Calculated properties

| crystal | symmetry | system | experiment | functional | remark | result |
|---|---|---|---|---|---|---|
| SnGe6Si | P3m1 | Ga substituting for Sn, 1 in 4 | - | GGA-PBE | doubtful | DOS within ~0.4 eV of E<sub>F</sub> 0.085 states/eV per atom |
| In5P2AsSb2 | Cm | neutral Sb vacancy (site 1 of 2), 30-atom cell, from the pure elements | - | GGA-PBEsol | doubtful | formation energy E<sub>f</sub> 1.50 eV |
| rock-salt BaO | Fm-3m | - | band gap = 3.95 eV | GGA-PBE | - | calculated largest eigenvalue gap in the neighborhood of the Fermi level 2.096 eV; calculated HOMO-LUMO gap 2.096 eV |
| ordered Na<sub>0.5</sub>Li<sub>0.5</sub>TaO<sub>3</sub> | R3, no. 146 | - | - | GGA-PBEsol | - | harmonic average of the effective mass of holes over crystal directions 2.304 m₀; shear modulus (VRH average) 81.84 GPa; E<sub>VRH</sub> 200.4 GPa; C<sub>11</sub> 228.5 GPa; C<sub>12</sub> 45.75 GPa; C<sub>13</sub> 76.16 GPa |